compound  symmetry  system  experimental value  method  remark  result
Ni4SiY  #65  -  -  LDA  -  D(E) averaged from about 0.2 eV below to about 0.2 eV above EF 0.588 states/eV per atom
rock-salt strontium sulfide  #225  -  volume 27.27 Å³/atom (diffraction)  PET-OMat-S+D3(BJ) (machine-learned potential)  -  mean atomic volume 26.9 Å^3/atom
Ba2S6TiZr  #225  -  -  r2SCAN  doubtful: the gap is so narrow that the bands may be inverted  reciprocal of the direction-averaged inverse hole effective mass 0.586 m0
BaO6SrTeZn  #8  -  -  r2SCAN  -  formation energy from the elements -2.21 eV atom⁻¹
AlLaSSe  #6  -  -  HISS  -  transverse wave speed cT in a polycrystalline solid 2.919 km/s; elastic Debye temperature θD 336.0 K
Co4NbRh  #216  -  -  r2SCAN  -  lowest q = 0 optical phonon frequency ν_opt (minus sign if imaginary) 111.2 cm^-1
KPtO6I  P312  +1.5% biaxial strain in the (11-20) plane, other dimensions held  -  r2SCAN0  -  theoretical band gap Eg 4.76 eV
Y2PtCuAl4  Amm2  on the lattice of Sc2PtCuAl4  -  LDA  -  D(E) averaged from about 0.2 eV below to about 0.2 eV above EF 0.280 states/eV per atom